{"formula": "Rb3AlF6", "sg": "I4/mmm", "xc": "DFT-PBEsol", "electron effective mass m* [m0]": 0.51}
{"formula": "intermetallic Co₄InNi", "sg": "P6̄m2", "xc": "r2SCAN+rVV10", "lowest zone-centre optic mode frequency (negative when imaginary) [cm-1]": 68.77}
{"formula": "ordered Sn₀.₂₅Si₀.₇₅S₂", "sg": "C2", "case": "constrained to the SnSi₃Se₈ lattice", "xc": "DFT-HSE06", "average nearest-neighbor distance ⟨d_NN⟩ [Å]": 2.175, "average distance from the S site to its 2 nearest neighbors [Å]": 2.229}
{"formula": "ordered Ga₀.₅Al₀.₅N", "sg": "C2/m", "xc": "DFT-r2SCAN", "m_h* (harmonic average over directions) [m0]": 0.639}
{"formula": "ordered FeSi₀.₂₅Ge₀.₇₅", "sg": "Im3̄m", "xc": "DFT-r2SCAN", "lattice parameter along the a axis [Å]": 5.654, "mass per unit volume [g/cm3]": 8.623, "average nearest-neighbor distance ⟨d_NN⟩ [Å]": 2.448}
{"formula": "Y5CN4", "sg": "I4/m", "case": "on the lattice of Sc5CN4", "xc": "DFT-PBEsol", "average nearest-neighbor distance ⟨d_NN⟩ [Å]": 2.220, "average distance from the Y site to its 6 nearest neighbors [Å]": 2.253}
{"formula": "HfTe5", "sg": "Cmcm", "case": "-1.5% uniaxial strain along [001]", "xc": "B1WC", "theoretical lowest direct bandgap [eV]": 0.292, "experimental value": "unstrained HfTe5 (Cmcm): band gap 0.01 eV (single crystal, 4.2 K, magneto-infrared Landau level spectroscopy)"}
{"formula": "In2 Mg2 Ni1 Pd1 Zr2", "sg": "P4̄m2", "xc": "DFT-r2SCAN", "mass per unit volume [g/cm3]": 6.917, "average nearest-neighbor distance ⟨d_NN⟩ [Å]": 2.884, "lattice parameter along the a axis [Å]": 4.737, "unit cell dimension c [Å]": 6.696, "average distance from the Ni site to its 8 nearest neighbors [Å]": 2.882}